At the optB88-vdW level, ZrHf2S2Se4 (No. 12) ((001) biaxial strain, ε = -3%) shows a calculated band gap Eg of 0.25 eV.
According to HSE06, MnCr2S4 (manganese thiochromite) (No. 2) (remark: doubtful) has an E_f of -1.10 eV atom⁻¹.
According to Tersoff (force field), ordered Si0.5Ge0.5 (No. 156) ((0001) biaxial strain, ε = +1.5%) (remark: without LO-TO splitting) has a highest phonon wavenumber at q = 0 (without LO–TO splitting) of 440 cm-1. In experiments on Si0.5Ge0.5 (diamond-type random alloy, Fd-3m), the highest zone-centre phonon is 490 cm⁻¹ (film, 300 K, Raman scattering).
At the r2SCAN level, ScVO4 (scandium orthovanadate) (No. 13) (under 3 GPa pressure) shows a distance from O to its farthest first-shell neighbor of 1.858 Å and a volume change of -1.883 %.
According to r²SCAN+D3(BJ), BaSiF6 (barium fluosilicate) (No. 225) ((001) biaxial strain, ε = +4.5%) has a static dielectric constant ε0 of 6.2.
According to PET-MAD-S 1.6 (machine-learned potential), hexagonal diamond Si (P63/mmc) (+4.5% shear strain between [1-100] and [0001]) (remark: without LO-TO splitting) has a highest phonon wavenumber at q = 0 (without LO–TO splitting) of 508 cm-1. In experiments on unstrained Si (4-layer polytype, P63/mmc), the highest zone-centre phonon is 516 cm⁻¹ (powder, Raman at room temperature).
At the HSE06 level, GaSc2S (No. 12) shows an atomic volume of 19.1 A^3/atom.
At the PBEsol+DMFT level, AgCo7 (P4/mmm) shows a largest long-lived d-shell local moment in the paramagnetic state of 1.174 μB, a largest instantaneous d-shell magnetic moment of 1.734 μB and a quasiparticle mass enhancement of 2.897.
At the r2SCAN level, AuAgTe2 (No. 12) shows a lowest Γ-point phonon frequency excluding acoustic modes (imaginary reported as negative) of 35.32 cm-1.
According to PBEsol, Co4N (Pm-3m) (+0.8% biaxial strain in the (001) plane) has an atomic volume of 10.0 A^3/atom.
According to r2SCAN, Rh2YB2C (No. 139) has an electrical resistivity at 300 K of 18.3 micro-ohm cm.
According to HSEsol, AlSb (aluminium antimonide) (No. 194) ((0001) biaxial strain, ε = +2%) has a lowest Γ-point phonon frequency excluding acoustic modes (imaginary reported as negative) of 112.4 cm-1.
At the LDA level, VZrSi (No. 129) shows an atomic volume of 15.6 A^3/atom. In the lab, it shows a volume of 16.41 Å³/atom (diffraction).
At the PBEsol+D3(BJ)-ATM level, MgSnF6 (Fm-3m) (remark: doubtful) shows a hole eff. mass (directional harmonic avg.) of 2.775 m₀.
At the PBEsol+SOC level, ordered Hf0.5Ti0.5Ru (No. 225) shows an electronic DOS in a window of about ±0.2 eV centered on the Fermi energy of 0.221 states/eV per atom.
According to PET-OMat-S (machine-learned potential), Al2NP (No. 156) (remark: without LO-TO splitting) has a highest phonon wavenumber at q = 0 (without LO–TO splitting) of 628 cm-1.
According to MACE-MPA-0+D3(BJ) (machine-learned potential), Al2InB2N5 (No. 44) (under uniaxial strain of -3% in the [001] direction) has an elastic strain energy of 7.042 meV/atom and a tension-positive uniaxial stress of -7.763 GPa.
According to PET-MAD-S 1.6 (machine-learned potential), ZnCl2 (zinc(II) chloride) (No. 122) has an atomic volume of 26.1 A^3/atom. In experiments on ZnCl2 (P21/c), the volume is 25.33 Å³/atom (diffraction).
At the PBEsol level, Mg4ZnSn (P4/mmm) shows an E_f of -0.06 eV atom⁻¹.
At the HSE06 level, MnPtCaSi2 (No. 119) shows an electronic DOS in a window of about ±0.2 eV centered on the Fermi energy of 0.327 states/eV per atom, a spin polarization around the Fermi energy of 25.77 %, a Hill-averaged shear modulus GH of 56.57 GPa, a Young's modulus E in the Hill approximation of 143.5 GPa, a c11 of 169.1 GPa and a c12 of 52.84 GPa.
According to Stillinger-Weber (force field), Zn4Hg2S3Se3 (No. 156) has a Hill-averaged shear modulus GH of 28.12 GPa, a Young's modulus E in the Hill approximation of 74.78 GPa, a c11 of 112.0 GPa, a c12 of 54.19 GPa, a c13 of 51.86 GPa and a c33 of 119.5 GPa.
At the r²SCAN+rVV10 level, Li2RuSc3 (No. 123) shows an electronic DOS in a window of about ±0.4 eV centered on the Fermi energy of 0.766 states/eV per atom, a spin polarization around the Fermi energy of 15.68 % and a maximum local spin moment of 0.519 μB.
At the PBEsol level, Zn5CdS5Se (No. 156) shows a hole eff. mass (directional harmonic avg.) of 0.405 m₀, a Hill-averaged shear modulus GH of 29.30 GPa, a Young's modulus E in the Hill approximation of 77.43 GPa, a c11 of 112.3 GPa and a c12 of 54.87 GPa.
At the r²SCAN+rVV10 level, MnV3 (No. 65) shows an atomic volume of 12.3 A^3/atom.
According to r2SCAN, RhNaF6 (No. 148) (remark: doubtful) has a lattice parameter a of 5.140 Å and a c of 14.72 Å. Experiment gives it a = 5.24, c = 14.62 Å (powder XRD).
At the PBEsol level, Sn2Si2CGe3 (No. 38) (under uniaxial strain of -3% in the [001] direction) (remark: doubtful: the k-mesh, or the interpolation on it, may be too coarse) shows an electronic DOS in a window of about ±0.2 eV centered on the Fermi energy of 0.156 states/eV per atom.
According to HSE06, MgGeSb2 (I-42d) has a calculated band gap Eg of 0.94 eV.
According to r2SCAN, ordered LaRuSi0.75Ge0.25 (No. 107) (under 1 GPa pressure) has an atomic volume of 21.4 A^3/atom.
At the r2SCAN level, MgBeGe2As4 (I-4) (on the lattice of MgBeGe2P4) shows a mean NN distance of 2.267 Å and a ⟨dNN⟩ (As site, 4-fold coordination) of 2.344 Å.
According to LDA, CoMnTe (No. 216) (under uniaxial strain of +1.5% in the [111] direction) has a calculated band gap Eg of 0.00 eV.
At the PBEsol level, TlCsI2 (No. 160) shows an incompressibility of 13 GPa.
At the HISS level, L12 InAg3 (under uniaxial strain of +0.5% in the [111] direction) (remark: doubtful: the k-mesh, or the interpolation on it, may be too coarse) shows an atomic volume of 18.6 A^3/atom. Experimentally, unstrained InAg3 (Pm-3m) has a volume of 17.79 Å³/atom (diffraction).